{"compound": "C36 TiCo2", "system": "+1% axial strain in the [0001] direction", "method": "DFT-PBEsol", "volume [Å³ per atom]": 11.8, "measured": "unstrained TiCo2 (Fd-3m): volume 12.55 Å³/atom (diffraction)"}
{"compound": "TiRuTe", "space_group": "F-43m", "system": "+4.5% biaxial strain in the (111) plane, other dimensions held", "method": "DFT-PBEsol", "hole mass (harmonic mean over directions) [m_e]": 0.574, "energy relative to the unstrained cell [meV/atom]": 75.20, "mean in-plane stress, positive in tension [GPa]": 12.77}
{"compound": "face-centered cubic Co", "method": "DFT-PBE", "elastic constant C11 [GPa]": 301.0, "elastic constant C12 [GPa]": 176.3, "elastic constant C44 [GPa]": 148.7, "Poisson's ratio (Hill average)": 0.292, "longitudinal speed of sound in a polycrystal [km/s]": 6.335, "transverse speed of sound in a polycrystal [km/s]": 3.430, "measured": "C11 225 GPa (298 K), C12 160 GPa (298 K), C44 92 GPa (298 K), Poisson's ratio 0.337 (β (fcc), 298 K); Co (P63/mmc): longitudinal speed of sound 5.73 km/s (polycrystal), transverse speed of sound 3000 m/s"}
{"compound": "Te-I", "method": "DFT-PBE", "remark": "without LO-TO splitting", "highest zone-center phonon frequency [cm⁻¹]": 130, "measured": "highest zone-centre phonon 140 cm⁻¹ (trigonal, 300 K, Raman scattering)"}
{"compound": "Sm2Cr2Pt7Al16", "space_group": "#71", "method": "DFT-PBE", "volume [Å³ per atom]": 17.1}
{"compound": "trigonal Se", "space_group": "#152", "system": "(0001) in-plane biaxial strain of +3%, no out-of-plane cell relaxation", "method": "rVV10", "remark": "without LO-TO splitting", "highest zone-center phonon frequency [cm⁻¹]": 199, "measured": "unstrained Se (P3221): highest zone-centre phonon 237 cm⁻¹ (Raman-active A1 mode)"}
{"compound": "Ge3Si5", "space_group": "Cmm2", "system": "-0.8% uniaxial strain along [010]", "method": "MACE-MPA-0 (machine-learned potential)", "lowest optical phonon at the zone centre (negative if imaginary) [cm⁻¹]": 105.4}
{"compound": "Sc5In2N7", "space_group": "#139", "system": "-0.75% axial strain in the [001] direction", "method": "DFT-PBE", "lattice constant a [Å]": 3.235, "lattice constant c [Å]": 31.99, "density [g/cm³]": 5.481, "mean distance to the nearest neighbour [Å]": 2.248, "shortest distance from In to its first shell of neighbours [Å]": 2.287, "longest distance from In to its first shell of neighbours [Å]": 2.353}